Simulation summary

Compound	Symmetry	Theory	Magnetic moment [μB/atom]	measured
CuFeSb	P4/nmm	r2SCAN-L	0.81	saturation moment per atom = 0.5667 μB (polycrystal, 2 K, SQUID magnetometry)